DFT results

With r²SCAN, we obtain for TiVMoCo (F-43m) a unit-cell edge length a of 5.997 angstrom. Calculations on a substitutional germanium impurity at the silicon site (Ge_{Si}) in AlCaSi (I4_1md, #109) (on 1 of 10 sublattice sites) with r²SCAN yield a unit-cell edge length a of 4.244 angstrom, a cell length c of 14.68 angstrom, an average distance from the dopant site to its 3 nearest neighbors of 2.471 angstrom and a change in cell volume per atom of 0.232 %. With r2SCAN+D3(BJ), we obtain for a substitutional cadmium impurity at the silver site (Cd_{Ag}) in AgNCO (P2_1/m, #11) (on 1 of 8 sublattice sites) a unit-cell edge length a of 3.352 angstrom, a lattice parameter b of 6.274 angstrom, a cell length c of 5.734 angstrom, an average distance from the dopant site to its 2 nearest neighbors of 2.227 angstrom and a change in cell volume per atom of -2.276 %. With r²SCAN, we obtain for a substitutional silver impurity at the rhodium site (Ag_{Rh}) in Zn3Rh2Y (P6/mmm, #191) (on 1 of 12 sublattice sites) a unit-cell edge length a of 5.251 angstrom, a cell length c of 4.175 angstrom, an average distance from the dopant site to its 6 nearest neighbors of 2.638 angstrom and a change in cell volume per atom of 0.740 %. Calculations on WV2O6 (P42/mnm) with r²SCAN yield a unit-cell edge length a of 4.622 angstrom and a cell length c of 8.862 angstrom. When it is measured, a = 4.633 Å (295 K, powder X-ray diffraction). Calculations on a substitutional mercury impurity at the zinc site (Hg_{Zn}) in InZnAuSc (F-43m, #216) (on 1 of 8 sublattice sites) with r²SCAN yield a unit-cell edge length a of 6.693 angstrom, an average distance from the dopant site to its 8 nearest neighbors of 2.944 angstrom and a change in cell volume per atom of 1.221 %. Calculations on a substitutional vanadium impurity at the zirconium site (site 2 of 2) in Zr3Mg2O8 (C2/m, #12) (on 1 of 6 sublattice sites) with r²SCAN yield a unit-cell edge length a of 10.03 angstrom, a lattice parameter b of 6.157 angstrom, a cell length c of 5.390 angstrom, an average distance from the dopant site to its 6 nearest neighbors of 1.972 angstrom and a change in cell volume per atom of -2.937 %. Calculations on ordered In0.6Ga0.4P (Imm2, #44) with r²SCAN yield a unit-cell edge length a of 4.037 angstrom, a lattice parameter b of 20.20 angstrom and a cell length c of 5.745 angstrom. Calculations on Pb substituting for Sn in Ga5AlSn (P4/mmm) (1 in 4) with r²SCAN yield a unit-cell edge length a of 4.059 angstrom, a cell length c of 8.449 angstrom, an average distance from the dopant site to its 8 nearest neighbors of 3.045 angstrom and a change in cell volume per atom of 1.177 %. Calculations on Al4Ca5 (C2/m, #12) with r²SCAN yield a unit-cell edge length a of 11.03 angstrom, a lattice parameter b of 4.847 angstrom and a cell length c of 10.85 angstrom. With r²SCAN, we obtain for CaMgY2 (P4/mmm) a unit-cell edge length a of 3.789 angstrom, a cell length c of 9.129 angstrom, a density of 3.068 g/cm³, an average nearest-neighbor distance of 3.379 angstrom and a minimum nearest-neighbour distance of 3.242 angstrom. With r²SCAN, we obtain for RuCo3 (P-6m2) a unit-cell edge length a of 2.568 angstrom and a cell length c of 8.119 angstrom. Calculations on BiCu2LaO2Te2 (P4mm, #99) with r²SCAN yield a unit-cell edge length a of 4.113 angstrom and a cell length c of 9.483 angstrom. With r²SCAN, we obtain for a substitutional phosphorus impurity at the tellurium site (P_{Te}) in MgTe (F-43m, #216) (on 1 of 16 sublattice sites) a unit-cell edge length a of 6.425 angstrom, an average distance from the dopant site to its 4 nearest neighbors of 2.502 angstrom and a change in cell volume per atom of -1.853 %. With r2SCAN+D3(BJ), we obtain for Bi substituting for Hf in HfCl2Br2 (P2/c) (1 in 6) a unit-cell edge length a of 6.386 angstrom, a lattice parameter b of 7.889 angstrom, a cell length c of 6.288 angstrom, an average distance from the dopant site to its 6 nearest neighbors of 2.728 angstrom and a change in cell volume per atom of 1.127 %. With r²SCAN, we obtain for BaCdP2O7 (P-1) a unit-cell edge length a of 5.668 angstrom, a lattice parameter b of 7.048 angstrom and a cell length c of 7.654 angstrom. Calculations on a substitutional tin impurity at the indium site (Sn_{In}) (site 3 of 4) in In5Pt (C2/m, #12) (on 1 of 20 sublattice sites) with GGA-PBEsol yield a unit-cell edge length a of 9.893 angstrom, a lattice parameter b of 9.901 angstrom, a cell length c of 7.425 angstrom, an average distance from the dopant site to its 9 nearest neighbors of 3.091 angstrom and a change in cell volume per atom of 0.233 %. With r²SCAN, we obtain for PdRb2F2Cl2 (Pmm2, #25) a unit-cell edge length a of 3.926 angstrom, a lattice parameter b of 6.781 angstrom and a cell length c of 6.774 angstrom. Calculations on a thin film exposing the (10-10) face of GaSc3 (around 11 Å in thickness) with GGA-PBEsol yield a unit-cell edge length a of 4.918 angstrom, a lattice parameter b of 6.165 angstrom, an average nearest-neighbor distance of 2.948 angstrom and a thickness between the outermost atoms of 8.740 angstrom. Calculations on a substitutional ruthenium impurity at the silver site (Ru_{Ag}) in 3R-AlAgO2 (on 1 of 7 sublattice sites) with r²SCAN yield a unit-cell edge length a of 2.877 angstrom, a cell length c of 18.39 angstrom, an average distance from the dopant site to its 2 nearest neighbors of 2.031 angstrom and a change in cell volume per atom of -0.190 %. Calculations on Ni5O8 (C2/m, #12) with r²SCAN (remark: not the ground state) yield a unit-cell edge length a of 9.164 angstrom, a lattice parameter b of 5.578 angstrom, a cell length c of 4.770 angstrom, a density of 5.772 g/cm³, an average nearest-neighbor distance of 1.854 angstrom and a conventional unit cell angle β of 95.90 degrees. With HSE, we obtain for Na2YTlBr6 (R3) a unit-cell edge length a of 7.571 angstrom and a cell length c of 20.77 angstrom. With HSE, we obtain for TaYO4 (Pmn2_1, #31) a unit-cell edge length a of 3.545 angstrom, a lattice parameter b of 7.911 angstrom and a cell length c of 5.460 angstrom. With r²SCAN, we obtain for a substitutional mercury impurity at the cadmium site (Hg_{Cd}) (site 4 of 7) in Cd7SSe2Te4 (Cm, #8) (on 1 of 14 sublattice sites) a unit-cell edge length a of 32.10 angstrom, a lattice parameter b of 4.489 angstrom, a cell length c of 6.309 angstrom, an average distance from the dopant site to its 4 nearest neighbors of 2.711 angstrom and a change in cell volume per atom of 0.200 %.